ordered As2S1.5Te1.5 (No. 10); PBE+D3(BJ); ΔH_f: -0.06 eV atom⁻¹
Li5HfP3 (No. 15); PET-OMat-S (machine-learned potential); compression modulus: 46 GPa
KPbCl3 (No. 221); HSE06@PBE; computed band gap: 2.52 eV
tetragonal BaTiO3; PBE (remark: without LO-TO splitting); highest optical phonon frequency at Γ: 572 cm^-1 [lab value: highest zone-centre phonon 515 cm⁻¹ (single crystal, Raman)]
FeNi3Si2 (P-3m1); WC; magnetic moment per atom: 0.17 μB/atom
PdNb2Se6, 2D sheet, same cell size and shape as PdNb2S6; PBEsol; computed band gap: 0.00 eV
HfSi (No. 65); LDA; ρ: 10.34 g/cm^3; average nearest-neighbor distance: 2.703 Å; unit-cell edge length a: 3.828 Å; cell parameter along the b axis: 4.540 Å; unit cell dimension c: 3.818 Å; mean distance between the hafnium site and the 12 closest atoms: 2.879 Å [lab value: HfSi (Pnma): density 10.28 g/cm³ (X-ray)]
GaSc5N6 (No. 38); PBEsol; directionally averaged hole effective mass (harmonic mean): 0.363 m₀
CrMoN2 (P-3m1); LDA (remark: doubtful); average volume per atom: 8.7 Å3/atom
ZnIn2S4 (No. 82); r2SCAN; ΔH_f: -0.82 eV atom⁻¹
Cd3Zn3SSe5 (No. 156); PBE (remark: doubtful: it includes the strain energy of another functional's geometry); ΔH_f: -0.64 eV atom⁻¹
CuInSn (No. 8); LDA; ρ: 8.072 g/cm^3; average nearest-neighbor distance: 2.689 Å; unit-cell edge length a: 14.62 Å; cell parameter along the b axis: 4.438 Å; unit cell dimension c: 6.235 Å; conventional-cell β: 115.0 degrees